Computed values

When Hf2SnGeO8 (Cmmm) (on the lattice of Hf2TiGeO8) is calculated with r2SCAN meta-GGA, the computed minimum direct energy gap is 2.912 eV.
When monoclinic C₆H₁₈BGaO (P2₁/c, #14) (external pressure of 0.5 GPa) is calculated with optB88-vdW, the computed bandgap energy is 5.7 eV.
When tetragonal Sc₅P₄S (I4/mmm, #139) is calculated with r2SCAN meta-GGA, the elastic stiffness constant C33 is 232.0 GPa, the elastic stiffness constant C44 is 60.59 GPa, the Poisson's ratio ν_H in the Hill approximation is 0.215, the speed of sound (longitudinal, polycrystalline) is 7.673 km/s, the aggregate shear-wave velocity V_S is 4.625 km/s and the Debye temperature from elastic wave velocities is 574.9 K.
We ran DSH on monoclinic SnSeO₅ (C2/c, #15) (external pressure of 6 GPa) and found that its computed minimum direct energy gap is 5.569 eV and its median optical transition energy is 13.14 eV.
As measured, Sc2Ge2O7 (C2/m) has a refractive index of 1.847. When thortveitite-type scandium pyrogermanate is calculated with HSE06 hybrid DFT, the strong optical absorption onset E_onset at 10 μm⁻¹ is 6.908 eV, the optical reflectivity at a wavelength of 589 nm is 7.883 %, the real part of the complex refractive index at 589 nm is 1.781, the extinction coefficient k at 589 nm is 0.000, the real part of the complex refractive index at 193 nm is 2.198 and the extinction coefficient k at 193 nm is 0.010.
We ran DD-RSH-CAM on rhombohedral In₄Ba₃O₉ (R32, #155) and found that its computed minimum direct energy gap is 3.912 eV.
Measurements on CdS (P63mc) at ambient pressure find an electron mass of 0.2 m_e (at Γ). We ran r2SCAN meta-GGA on rhombohedral cadmium sulfide (CdS) (R3m, #160) (external pressure of 6 GPa) and found that its CBM effective mass is 0.17 m_0.
We ran HSE06 hybrid DFT on Ta3Zr2CN4 (P3m1) (on the lattice of Ta3Nb2CN4) and found that its density of states within about 0.2 eV of the Fermi energy is 0.368 states/eV per atom.
We ran HSE06 hybrid DFT on triclinic Li₂HPS₄ (P1, #1) and found that its computed bandgap energy is 3.7 eV.
When triclinic C₁₄H₁₈Br₂At₂N₂ (P1̄, #2) (+0.75% strain applied along the [100] axis) is calculated with DFT (PBEsol) (remark: doubtful: the cell isn't fully relaxed), the CBM effective mass is 3.28 m_0.
When cubic Rh₇Nb (Fm3̄m, #225) is calculated with TM, the density of states within about 0.2 eV of the Fermi energy is 1.037 states/eV per atom.
We ran SevenNet-l3i5 (machine-learned potential) on orthorhombic HMnOF (Cmc2₁, #36) and found that its atomic volume is 12 Å³ per atom.
We ran MACE-MPA-0 (machine-learned potential) on cubic ZnAu₂Nb (Fm3̄m, #225) and found that its G_Hill is 17.98 GPa, its Hill Young's modulus E_H is 51.74 GPa, its elastic stiffness constant C11 is 154.9 GPa, its elastic stiffness constant C12 is 134.8 GPa, its elastic stiffness constant C44 is 26.56 GPa and its Poisson's ratio ν_H in the Hill approximation is 0.439.
We ran DFT (PBEsol) on orthorhombic Bi₂FeCoO₈ (Cmmm, #65) (external pressure of 3 GPa) (remark: doubtful) and found that its atomic volume is 11 Å³ per atom.
When rhombohedral NbBi₂LiO₆ (R3, #146) is calculated with r2SCAN meta-GGA, the CBM effective mass is 1.34 m_0.
We ran DFT-LDA on tetragonal NbYSe₄ (I4₁/a, #88) (external pressure of 6 GPa) and found that its computed bandgap energy is 0.2 eV.
When tetragonal ordered Mg₀.₄Hg₀.₂Zn₀.₄Se (I4̄m2, #119) is calculated with PET-OMat-S+D3(BJ) (machine-learned potential), the elastic stiffness constant C44 is 25.29 GPa, the Poisson's ratio ν_H in the Hill approximation is 0.349, the speed of sound (longitudinal, polycrystalline) is 3.920 km/s, the aggregate shear-wave velocity V_S is 1.889 km/s and the Debye temperature from elastic wave velocities is 215.5 K.
When rhombohedral NdGdO₂ (R3̄m, #166) is calculated with PBEsol+SOC, the density of states within about 0.2 eV of the Fermi energy is 1.659 states/eV per atom, the maximum local spin moment is 6.692 μ_B and the maximum on-site orbital magnetic moment (absolute value) is 2.133 μ_B.
When monoclinic ordered CaSn₂Se₁.₅S₁.₅ (P2/m, #10) is calculated with DFT (PBEsol), the bulk modulus B is 57 GPa.
We ran MACE-MPA-0 (machine-learned potential) on tetragonal Sn₃La₆N₂ (I4/mmm, #139) and found that its bulk modulus B is 45 GPa.
We ran rVV10 on triclinic C₁₈H₁₂N₄ (P1̄, #2) (+3% equibiaxial strain in (001), other strain components zero) (remark: doubtful) and found that its directionally averaged hole effective mass (harmonic mean) is 0.927 m_0.
When orthorhombic CrTiHf₂N₄ (Cmmm, #65) is calculated with SOGGA11, the magnetic moment per atom is 0.2 μB/atom.
When tetragonal Al₃Ni₂ (I4/mmm, #139) (+1.2% strain applied along the [100] axis) is calculated with PBEsol+DMFT, the largest long-lived d-shell local moment in the paramagnetic state is 0.013 μ_B, the largest instantaneous d-electron local moment is 0.929 μ_B and the quasiparticle mass enhancement 1/Z is 1.106.
When monoclinic Al₈C₂S₇O (Cm, #8) (-1.5% (010) biaxial strain) is calculated with HSE06 hybrid DFT, the longest S bond length in the first coordination shell is 2.402 Å and the ε_⊥ (normal to the (010) plane) is 0.765 %.
When tetragonal Al₄Mo₃ (I4/mmm, #139) (fixed Fe₃Al₄ cell) is calculated with SOGGA, the density of states within about 0.2 eV of the Fermi energy is 0.639 states/eV per atom.
We ran r2SCAN meta-GGA on Cd2STe (I-42d) and found that its a-axis length is 6.224 Å, its c-axis length is 12.40 Å, its density ρ is 5.315 g/cm^3 and its average nearest-neighbor distance is 2.633 Å.
When rhombohedral ordered Ga₀.₂Al₀.₈P₀.₈Sb₀.₂ (R3m, #160) is calculated with PET-OMAD-S (machine-learned potential), the lowest optical-branch frequency at the BZ center (negative for an imaginary mode) is 41.69 cm⁻¹.
We ran DFT (PBEsol) on tetragonal MnCo₂Fe₉ (P4/mmm, #123) and found that its bulk modulus B is 223 GPa.
We ran DFT (PBEsol) on orthorhombic sodium selenate (Na₂SeO₄) (Cmcm, #63) (fixed Na₂SO₄ cell) and found that its computed bandgap energy is 3.5 eV.
We ran optB88-vdW on hexagonal Al₂GaLa₂Ge (P6̄m2, #187) (remark: doubtful: it includes the strain energy of another functional's geometry) and found that its enthalpy of formation is -0.7 eV atom⁻¹.
When monoclinic ordered PtCoGe₀.₅Si₁.₅ (Pm, #6) is calculated with DFT (PBEsol), the atomic volume is 13 Å³ per atom.
Experiment gives VPt3 (I4/mmm) a saturation moment per atom of 0.025 μB (4.2 K, high-field magnetization to 150 kOe). When D022 VPt3 (I4/mmm) is calculated with WC, the magnetic moment per atom is 0.1 μB/atom.